First-principles data

[DFT (r2SCAN)] NiCrO4 in Cmcm: cell volume per atom = 11.3 Å^3/atom; vs observed: volume = 11.57 Å³/atom (diffraction)
[DFT (r2SCAN)] Mn₂Fe₇ in P3̄m1, trigonal: cell volume per atom = 12.5 Å^3/atom
[r2SCAN+rVV10] Dy₂TeSe₂ in Pnma, orthorhombic: cell volume per atom = 26.2 Å^3/atom
[DFT (r2SCAN)] Zn₂AsI in I4̄2d, tetragonal: cell volume per atom = 27.3 Å^3/atom
[DFT (r2SCAN)] SrZnAsF in P4/nmm, tetragonal: cell volume per atom = 19.2 Å^3/atom
[r2SCAN+rVV10] Y₃Cu₂ in Cmmm, orthorhombic: cell volume per atom = 23.9 Å^3/atom
[DFT (r2SCAN)] germanium oxide (GeO₂) in I4̄3m, cubic: cell volume per atom = 20.0 Å^3/atom; vs observed: GeO2 (P42/mnm): volume = 9.23 Å³/atom (diffraction)
[DFT (r2SCAN)] Tm₄NiAl in F4̄3m, cubic: cell volume per atom = 23.5 Å^3/atom
[r2SCAN+rVV10] zircon-type NbBO₄: cell volume per atom = 8.8 Å^3/atom; vs observed: volume = 8.81 Å³/atom (diffraction)
[DFT (r2SCAN)] Fe₅Al₆ in Immm, orthorhombic: cell volume per atom = 13.2 Å^3/atom
[r2SCAN+U] ZnMnTi₂O₆ in R3, rhombohedral: cell volume per atom = 10.6 Å^3/atom
[DFT (r2SCAN)] Ga₂BiP in I4̄2d, tetragonal: cell volume per atom = 25.3 Å^3/atom
[DFT (r2SCAN)] huntite-type neodymium gallium borate: cell volume per atom = 9.8 Å^3/atom; vs observed: volume = 9.77 Å³/atom (diffraction)
[vdW-DF-cx] LiSrAs in Pnma: cell volume per atom = 22.8 Å^3/atom; vs observed: volume = 23.13 Å³/atom (295 K, diffraction)
[r2SCANh] Mg₂Si₂AsP₃ in C2, monoclinic: cell volume per atom = 21.4 Å^3/atom
[r2SCAN+rVV10] NaAlTe₂ in I4/mcm, tetragonal: cell volume per atom = 28.7 Å^3/atom